Computed values

Task: estimate the r2SCAN+rVV10 result for Hf<sub>6</sub>O<sub>14</sub> (space group P-1).
Answer: ΔH<sub>f</sub> -3.44 eV atom⁻¹

Task: estimate the HSE result for lithium cuprate (space group C2/m).
Answer: ΔH<sub>f</sub> -1.46 eV atom⁻¹
In the lab, Li2CuO2 (Immm) shows a formation enthalpy of -780.6 kJ/mol (powder, 298 K, HCl solution calorimetry at room temperature).

Q: What does r²SCAN give for Al<sub>6</sub>FeCrZrHf<sub>3</sub> (space group Pm)?
A: The ΔH<sub>f</sub> is -0.45 eV atom⁻¹.

Q: What does r2SCAN+U give for MoMn<sub>2</sub>MgO<sub>6</sub> (space group P2<sub>1</sub>)?
A: The ΔH<sub>f</sub> is -2.11 eV atom⁻¹.

Task: estimate the r²SCAN result for WLa<sub>2</sub>O<sub>5</sub> (space group Cm).
Answer: ΔH<sub>f</sub> -3.10 eV atom⁻¹

Task: estimate the r²SCAN result for SrNaI<sub>3</sub> (space group R-3).
Answer: ΔH<sub>f</sub> -1.75 eV atom⁻¹

Task: estimate the r2SCAN+rVV10 result for Bi2CrSbS6 (space group P21/c).
Answer: ΔH<sub>f</sub> -0.54 eV atom⁻¹

Task: estimate the r2SCAN+rVV10 result for WTiS<sub>4</sub> (space group Cm).
Answer: ΔH<sub>f</sub> -1.18 eV atom⁻¹

Task: estimate the r²SCAN result for CuCoSe2 (space group P-42m).
Answer: ΔH<sub>f</sub> -0.25 eV atom⁻¹

Task: estimate the r2SCAN+rVV10 result for Ag<sub>2</sub>Ge<sub>2</sub>RuS<sub>5</sub> (space group P1).
Answer: ΔH<sub>f</sub> -0.31 eV atom⁻¹

Task: estimate the r²SCAN result for TiInPbS<sub>4</sub> (space group Pnma).
Answer: ΔH<sub>f</sub> -1.02 eV atom⁻¹

Q: What does r²SCAN give for SnGe<sub>5</sub>Si (space group Cc)?
A: The ΔH<sub>f</sub> is 0.03 eV atom⁻¹.

Q: What does r²SCAN give for Sr2Ru2O7 (space group Ima2)?
A: The ΔH<sub>f</sub> is -1.95 eV atom⁻¹.

Q: What does r²SCAN give for Al<sub>3</sub>Ni<sub>2</sub>Mn (space group P-3m1)?
A: The ΔH<sub>f</sub> is -0.50 eV atom⁻¹.

Task: estimate the r2SCAN+rVV10 result for Mg3VN2Se2 (space group Cmcm).
Answer: ΔH<sub>f</sub> -1.27 eV atom⁻¹

Q: What does r²SCAN give for In<sub>2</sub>Ge<sub>3</sub> (space group P-3) (treated as non-magnetic)?
A: The ΔH<sub>f</sub> is 0.06 eV atom⁻¹.